According to r2SCAN+rVV10, La3ScSe6 (R-3c) has a volume of 26.2 Å³/atom. According to r2SCAN+rVV10, LaBiOSe2 (P21/m) has a density of 6.96 g/cm³, an energy above competing phases of -6 meV/atom and a cohesive energy of 4.95 eV/atom. At the r2SCAN level, Y12Ni2Sn3 (I4/mmm) shows a volume of 27.8 Å³/atom. According to r2SCAN+rVV10, NiFeSe4 (P21/c) has a volume of 16.9 Å³/atom. According to r2SCAN with independent particles and HSE06's gap, where absorption reaches 1 per μm, NaAg(NO2)2 (Fdd2) (gap: HSE06, wavelength: 589, thickness: 500) (remark: by direct transitions alone, 0.15 eV above the indirect gap) has a photon energy at which absorption reaches 1 per μm of 3.94 eV. At the r2SCAN+U level, CrBrF2 (I41/amd) shows an energy of formation of -2.33 eV/atom. According to r2SCAN+rVV10, VSi2O6 (P-1) (remark: the magnetic order is undecided) has a largest atomic moment of 0.76 μB, a magnetisation of 0.11 T and a lead of parallel spins over the best other order of 0.0 meV per magnetic atom. At the PBE level, Na2CdO2 (Ibam) shows an energy of formation of -1.15 eV/atom. According to r2SCAN+rVV10, ZrSnF6 (Fm-3m) has an energy of formation of -3.35 eV/atom. At the r2SCAN level, BaCdH4 (I41/a) shows a volume of 16.0 Å³/atom. At the r2SCAN level, Ta3WC3 (R3m) shows an energy of formation of -0.55 eV/atom. According to r2SCAN, D019 Ni3In has an energy of formation of -0.06 eV/atom. When it is measured, the formation enthalpy is -47.1 kJ/mol (at 298 K).